Calculated properties

Compound; Symmetry; System; Method; Remark; Result; measured
corundum-type In2O3; R-3c; -; DFT (PBEsol); -; volume 13 Å³ per atom; volume = 12.61 Å³/atom (diffraction)
CoCd; P-6m2; -; MACE-MPA-0 (machine-learned potential); -; "arithmetic mean of the Voigt and Reuss shear moduli 38.14 GPa; aggregate Young's modulus Y (VRH) 102.9 GPa; elastic stiffness constant C11 162.8 GPa; elastic stiffness constant C12 107.4 GPa; elastic stiffness constant C13 71.97 GPa; elastic stiffness constant C33 197.0 GPa"; -
InYAl4N6; Cm; -; DFT (PBEsol); doubtful; hole conductivity effective mass (directional harmonic mean) 1.633 m0; -
4H-Ag; P63/mmc; -; DFT (PBEsol); -; total DOS at the Fermi energy 0.263 states/eV per atom; -
Mg4ZrN4; P-43m; -; DFT (PBE); -; "a 4.941 angstrom; calculated density 3.365 g/cm^3; mean nearest-neighbour (NN) spacing 2.119 angstrom; distance from nitrogen to the closest atom in its first coordination shell 2.103 angstrom; maximum distance from N to its first-shell neighbors 2.177 angstrom"; -
MoCrO6; Amm2; +0.75% biaxial strain in the (001) plane; DFT (r2SCAN); -; volume 14 Å³ per atom; -
anti-NiAs-type NbN; -; -; r2SCAN+rVV10; doubtful: it includes the strain energy of another functional's geometry; total energy with respect to the NaCl-type structure -207.2 meV per atom; -
BeMgO₂; P3m1, no. 156; -; DFT (PBE); -; theoretical lowest direct band-gap energy E_dir 3.902 eV; -
TlBiSe₂; R3̄m, no. 166; (0001) biaxial strain, ε = +1%; DFT (PBEsol); without LO-TO splitting; top zone-centre optical mode 142 cm-1; -
KAlF₄; I4̄m2, no. 119; -; revPBE; -; average electron effective mass 0.62 m0; -
ordered Ga₀.₂₅Al₀.₇₅N; P4̄3m, no. 215; (001) plane strained biaxially by -3%, remaining dimensions unchanged; DFT (PBEsol); -; static relative permittivity 8; -
Cu2InGaO4; P-3m1; +2.4% uniaxial strain along [1-100]; DFT (r2SCAN); -; average electron effective mass 0.48 m0; -
Sb₂O₃; Pccn, no. 56; (001) biaxial strain, ε = +3%; DFT (PBEsol); -; "hole conductivity effective mass (directional harmonic mean) 1.015 m0; mean in-plane normal stress in the tension-positive convention 2.051 GPa"; -
TaWAl₆; P6̄m2, no. 187; -; DFT (PBEsol); -; "a 5.558 angstrom; lattice parameter c 4.604 angstrom; calculated density 7.101 g/cm^3; mean nearest-neighbour (NN) spacing 2.772 angstrom"; -
AlPS4; I222; +0.8% biaxial strain in the (001) plane; rev-vdW-DF2; -; volume 24 Å³ per atom; unstrained AlPS4 (P222): volume = 23.99 Å³/atom (diffraction)
ordered Mg₀.₅Zn₀.₅; Pm3̄m, no. 221; -; PET-MAD-S 1.6 (machine-learned potential); without LO-TO splitting; top zone-centre optical mode 224 cm-1; -